Calculated properties

DFT (PBEsol) predicts that a two-dimensional crystal of hafnium nitride iodide has an ionization potential (IP) of 5.01 eV.

PBE+D3(BJ) predicts that Ta2SSe3 in R3m (-1.5% biaxial strain in the (0001) plane) (remark: doubtful) has a DOS within ~0.4 eV of E_F of 0.625 states/eV per atom.

HSE06 hybrid DFT gives Mg2GeZnO4 in P4mm a computed smallest valence-to-conduction band gap at the same k-point of 3.009 eV.

DFT (PBEsol) gives MgZnO2 in P3m1 (biaxially strained by -3% in the (10-10) plane) an ε(0) of 15.8.

RPBE gives LiAuCo2O4 in C2/m a V/N of 11.0 Å^3/atom.

PET-OMat-S+D3(BJ) (machine-learned potential) gives SnPtS4 in C2/m a V/N of 20.7 Å^3/atom.

PET-OMat-S (machine-learned potential) predicts that In3GaYN5 in R3m has an E_form of -0.32 eV per atom.

DFT (PBE) gives In3PAsSb in P3m1 (remark: doubtful) an arithmetic mean of the Voigt and Reuss shear moduli of 15.52 GPa, a Young's modulus E in the Hill approximation of 41.85 GPa, an elastic tensor component C11 of 66.76 GPa, an elastic tensor component C12 of 44.98 GPa, an elastic tensor component C13 of 25.09 GPa and an elastic tensor component C33 of 91.12 GPa.

HSE06 hybrid DFT gives InGaSe2 in I222 a computed smallest valence-to-conduction band gap at the same k-point of 0.501 eV.

DFT (PBEsol) gives CdTiPAs in R3m (biaxially strained by -2% in the (0001) plane) an a-axis length of 4.113 angstrom, a unit-cell parameter c of 19.52 angstrom, a D_calc of 4.638 g/cm³, an average nearest-neighbor distance of 2.381 angstrom, a minimum distance from As to its nearest neighbors of 2.498 angstrom and a longest As–neighbour distance in the first coordination sphere of 2.689 angstrom.

DFT (PBE) predicts that fluorite-type tin dioxide in Fm-3m has a V/N of 11.4 Å^3/atom. In the lab, SnO2 (P42/mnm) shows a volume of 11.92 Å³/atom (diffraction).

DFT (PBEsol) predicts that NaLi2F3 in P2/m (biaxially strained by -1% in the (010) plane) (remark: doubtful) has a m_h* (harmonic average over directions) of 2.442 m₀.

rev-vdW-DF2 gives CdZnBr4 in P2/m a conduction-band effective mass of 0.25 m₀.

PBE+D3(BJ) predicts that Sn2SSe3 in P-3m1 has a V/N of 24.8 Å^3/atom.

revPBE gives zinc-blende CdTe in F-43m (-1.2% uniaxial strain along [110]) a conduction-band effective mass of 0.07 m₀. When unstrained CdTe (zincblende, F-43m) is measured, the electron mass is 0.0963 m_e (band edge).

MACE-MPA-0+D3(BJ) (machine-learned potential) gives GaAlAs2 in Cm (-1.6% uniaxial strain along [100]) a V/N of 22.7 Å^3/atom.

MACE-MPA-0 (machine-learned potential) predicts that rhombohedral LaAlO3 in R-3c (+0.75% uniaxial strain along [11-20]) (remark: without LO-TO splitting) has a highest optical phonon frequency at Γ of 712 cm⁻¹.

DFT (PBEsol) predicts that wurtzite aluminum nitride has a D_calc of 3.255 g/cm³, an average nearest-neighbor distance of 1.891 angstrom, an a-axis length of 3.113 angstrom, a unit-cell parameter c of 4.983 angstrom and an average Al-site bond length (4 nearest neighbors) of 1.894 angstrom. As measured, it has a density of 3.26 g/cm³ (hexagonal, theoretical) and a = 3.11, c = 4.965 Å (cph).

DFT (PBE) gives BaCaZr2O6 in Amm2 (remark: doubtful) a m_h* (harmonic average over directions) of 1.849 m₀.

MACE-MPA-0 (machine-learned potential) gives titanium orthosilicate in F-43m an arithmetic mean of the Voigt and Reuss shear moduli of 26.74 GPa, a Young's modulus E in the Hill approximation of 73.94 GPa, an elastic tensor component C11 of 127.2 GPa, an elastic tensor component C12 of 94.15 GPa, an elastic tensor component C44 of 36.92 GPa and a ν_H of 0.383.

CHGNet 0.3.0 (machine-learned potential) gives SnSi7 in Amm2 (biaxially strained by +1% in the (001) plane) a V/N of 22.3 Å^3/atom.

HSEsol gives KBiTi2O6 in Fm-3m a computed band gap of 2.79 eV. In experiments on K0.5Bi0.5TiO3 (alloy, P4mm), the optical gap is 3.01 eV (ceramic, direct-gap Tauc plot, UV-visible Tauc plot).

DFT (PBE) gives Hf2ZrO6 in P-3m1 a m_h* (harmonic average over directions) of 0.720 m₀.

r2SCAN meta-GGA gives a two-dimensional crystal of GeCrTe3 (isotropic in-plane strain of +2%) a magnetization M of 0.60 μ_B/atom.